Crystal; Symmetry; Case; Theory; Remark; Highest zone-center phonon [cm⁻¹]; measured
ordered InP0.5Sb0.5; Pmn21, no. 31; -; GGA-PBEsol; without LO-TO splitting; 304; -
TiSi3C4; P3m1, no. 156; under 5 GPa pressure; GGA-PBEsol; without LO-TO splitting; 877; -
cubic perovskite CaFeO3; Pm-3m; -; rVV10+U; without LO-TO splitting; 584; -
ThSiSe; I4/mmm; -; HSE; without LO-TO splitting; 326; -
wurtzite Si0.5Ge0.5; P63mc, no. 186; under +1.2% shear between [11-20] and [0001]; r²SCAN; without LO-TO splitting; 413; Si0.5Ge0.5 (diamond-type random alloy, Fd-3m): highest zone-centre phonon 490 cm⁻¹ (film, 300 K, Raman scattering)
FeVO3; R3, no. 146; -; r²SCAN; "doubtful; without LO-TO splitting"; 577; -
CdCsP; P63/mmc, no. 194; -; PET-OMat-S (machine-learned potential); without LO-TO splitting; 246; -
TlTi2; I4/mmm, no. 139; -; MACE-MPA-0 (machine-learned potential); without LO-TO splitting; 215; -
Al2ZnAu2La; P-3m1, no. 164; -; SevenNet-0 (machine-learned potential); without LO-TO splitting; 256; -
Cu4Pt; I4/m, no. 87; -; EAM (force field); without LO-TO splitting; 264; -
GaNiIr2; P4/mmm, no. 123; -; GGA-PBEsol; without LO-TO splitting; 254; -
InGa4AlSb6; P3m1; -3% uniaxial strain along [11-20]; SOGGA; without LO-TO splitting; 326; -
HfCo2Si2; I4/mmm, no. 139; under 6 GPa pressure; GGA-PBEsol; without LO-TO splitting; 563; -
NaLaHgBr6; P312; at 1 GPa; GGA-PBEsol; without LO-TO splitting; 169; -
Al2InSb3; I-4m2, no. 119; -; r²SCAN; without LO-TO splitting; 329; -
AlCoNiTi; F-43m, no. 216; -; HSE; "doubtful: a missing or small moment may come from starting with too little spin, or none; without LO-TO splitting"; 337; -
PbNiIrCd; F-43m, no. 216; -; SevenNet-0 (machine-learned potential); without LO-TO splitting; 125; -
PbSbTe3; P21/m; -; rVV10; without LO-TO splitting; 133; -
YV2Ge2; I4/mmm; -; LDA; without LO-TO splitting; 310; -
V4GaPb; P4/mmm; -; HSE; without LO-TO splitting; 357; -
SnZn2GeAs4; I-4, no. 82; -; PET-OMat-S (machine-learned potential); without LO-TO splitting; 244; -
WSi3C4; Amm2; -; GFN1-xTB (tight binding); without LO-TO splitting; 746; -
ordered Mg0.5Cd0.5Se; P-4m2, no. 115; -; vdW-DF-C09; without LO-TO splitting; 316; -
Sc4Ba3O9; R-3, no. 148; (11-20) biaxial strain, ε = +1.5%; GGA-PBEsol; without LO-TO splitting; 696; -